Computed values

Formula & Space group & Theory & Volume [Å³/atom] & experiment \\
\hline
Pa1 Pt3 & #221 & GGA-PBE & 18.4 & - \\
Gd2 O6 W1 & #13 & r²SCAN & 13.3 & - \\
Ni2 O2 Sr1 & #141 & r²SCAN & 14.3 & - \\
S & P3121 & GGA-PBE & 34.8 & S (Fddd): volume = 25.76 Å³/atom (298 K, diffraction) \\
C1 Ge2 V6 & #164 & r²SCAN & 12.7 & - \\
Pb2TiReO6 & I4/m & r²SCAN & 12.5 & - \\
Cs1 Pt4 Si4 & #87 & r²SCAN & 19.2 & - \\
Na2Pb(CO3)2 & R-3 & r²SCAN & 13.0 & - \\
Bi2 O4 Zn1 & #65 & optB86b-vdW & 15.6 & - \\
N2 Th1 Zr1 & #166 & r²SCAN & 14.3 & - \\
NiHfTaO6 & P42nm & GGA-PBE & 11.6 & - \\
K2PdBi2 & Cmcm & r²SCAN & 37.1 & - \\
Ba2 Na2 O6 & #199 & r²SCAN & 16.1 & - \\
Ba1 Be2 O3 & #191 & HSE & 13.6 & - \\
NaMnO2 & Pmmn & HSE & 10.8 & volume = 10.84 Å³/atom (diffraction) \\
Tb1 Te5 Tl4 & #12 & r2SCAN+rVV10 & 33.7 & - \\
Cu1 Fr1 Np1 Te3 & #63 & r2SCAN+rVV10 & 35.4 & - \\
As2 Cu3 K1 O10 & #12 & r²SCAN & 13.2 & - \\
Li1 O6 Ru1 U1 & #163 & r2SCAN+U & 11.4 & - \\
ScPtSi & Pnma & GGA-PBE & 16.8 & - \\
H6 Mg1 Rh1 Sr1 & #216 & r²SCAN & 10.1 & - \\
Tl3Sb2Br9 & P321 & GGA-PBE & 39.6 & - \\
copper metagermanate (CuGeO$_{3}$) & #83 & r²SCAN & 15.6 & CuGeO3 (Pmma): volume = 11.98 Å³/atom (diffraction) \\
As2 Ca1 Ga2 & #166 & HSEsol & 22.4 & - \\